Calculations on SrCa2Cd2S5 (10-14) (space group R3m, #160) with r2SCAN+rVV10 yield a specific surface energy of 0.86 J m⁻². With r2SCAN meta-GGA, we obtain for Pd7Se6 (001) (space group P4/mmm, #123) (remark: on the Pd5Se4 side of (001), next to Pd) a r2SCAN energy of CH4 fragments coadsorbed on neighboring sites of 0.61 eV. Calculations on Cu2ZnSiTe4 (230) (space group Pc, #7) with r2SCAN meta-GGA yield a specific surface energy of 0.34 J m⁻². Calculations on Ti29N31 (space group P-1, #2) with r2SCAN meta-GGA yield a rigidity modulus of 194 GPa and a Young's modulus of 474 GPa. With HSE06 hybrid DFT, we obtain for zinc-blende aluminum phosphide (space group F-43m, #216) a computed E_gap of 2.27 eV. In experiments on it, the band gap is 2.5 eV (4 K, excitonic edge of the indirect gap). With r2SCAN+rVV10, we obtain for YBiAsI3 (space group P3, #143) a rigidity modulus of 6 GPa and a Young's modulus of 15 GPa. With r2SCAN meta-GGA, we obtain for ThCu2Si2 (103) (space group I4/mmm, #139) a specific surface energy of 1.29 J m⁻². With r2SCAN+U, we obtain for Cs2Ni2C6O15 (space group P-31c, #163) a computed E_g (direct) of 4.02 eV. Calculations on NaSbTe2 (space group C2/c, #15) with HSE06 hybrid DFT yield a computed E_gap of 0.60 eV. In the lab, NaSbTe2 (alloy, Fm-3m) shows a band gap of 0.47 eV. With r2SCAN+U, we obtain for La15AgCu16O48 (space group I4/mmm) an E_f of -2.12 eV per atom. Calculations on dolomite-type MgSn(BO3)2 with HSE06 hybrid DFT yield a computed E_g (direct) of 6.00 eV, a computed E_g^SOC of 5.90 eV, a crystallographic density D_x of 4.51 g cm⁻³ and an E_compound − E_competing phases of -6 meV per atom. Calculations on LiDyOF2 (space group Cmcm, #63) with r2SCAN meta-GGA yield a crystallographic density D_x of 6.40 g cm⁻³ and an E_compound − E_competing phases of 60 meV per atom. With r2SCAN meta-GGA, we obtain for Cu4CdZnGe2O8 (space group P2) (remark: no self-trapped carrier was found) an electron self-trapping energy of 0.00 eV. With r2SCAN meta-GGA, we obtain for Ni4Sn3 (space group Pm, #6) a magnetization M of 0.00 μ_B/atom. Calculations on nine-layer rhombohedral barium ruthenate with r2SCAN meta-GGA yield an E_f of -2.04 eV per atom. Calculations on La4Nd2O9 (space group P-3m1, #164) with r2SCAN meta-GGA yield an E_f of -3.65 eV per atom.